beta-H$_2$NiO$_2$ | LDA | V/N: 7 Å3/atom [lab value: volume 7.80 Å³/atom (293 K, diffraction)]
AgGa$_2$ (space group P4/mmm, no. 123) | GGA-PBEsol | V/N: 18 Å3/atom